Computed values

formula  space group  case  method  remark  result  experiment
ScMo2O6 (100) surface  P42/mnm  -  r²SCAN  -  work function 4.69 eV  -
Ag2ZnSiS4  Pc  -  r2SCAN+rVV10  -  density 4.42 g/cm³; energy above competing phases -12 meV/atom; cohesive energy 3.73 eV/atom  density = 4.366 g/cm³ (monoclinic, calculated from X-ray cell)
Zn4Se3S  P-43m  -  G0W0 with the Wannier-Mott model (from r2SCAN)  with the binding by the Wannier-Mott model  theoretical optical gap by G0W0 and the Bethe-Salpeter equation 2.86 eV; energy of the lowest direct exciton by G0W0 and the Bethe-Salpeter equation 2.86 eV  -
Li4Fe3Ti3Nb2O16  P1  -  r²SCAN  -  net moment 0.00 μB/atom  -
Zr2Cd  I4/mmm  -  r²SCAN  -  volume 22.2 Å³/atom  -
LiSr4B3N6  Im-3m  -  HSEsol  -  volume 14.3 Å³/atom  volume = 14.80 Å³/atom (diffraction)
Mg2RhCu3  R-3m  -  optB86b-vdW  -  net moment 0.00 μB/atom  -
beta-Ge3N4  -  -  HSE  -  theoretical band gap 3.70 eV  -
galena (PbS)  Fm-3m  -  HSE  -  theoretical band gap 0.84 eV  band gap = 0.42 eV (300 K)
Cd2ZnS3  Imm2  -  r2SCAN+rVV10  no self-trapped carrier was found  hole self-trapping energy 0.00 eV  -
L12 TiIr3 (211) surface  -  -  r²SCAN  -  surface energy 3.13 J/m2  -
CuGa3As2Te2 (100) surface  Fmm2  against: water  HSE06, as a correction to r2SCAN+rVV10  from the mean of two faces 0.3 eV apart  ionisation energy by HSE06 5.08 eV; electron affinity by HSE06 3.88 eV  -
Mg32Pt16ZnSn15  Fmm2  -  r²SCAN  -  energy of formation -0.60 eV/atom  -
Ca4AuCd3  P4/mmm  -  r²SCAN  -  volume 26.6 Å³/atom  -
In2SeS5  P1  -  HSE  -  theoretical band gap 2.53 eV  -
Zr2CoCuGe2  Pmc21  -  r²SCAN  -  shear modulus 81 GPa; Young's modulus 205 GPa  -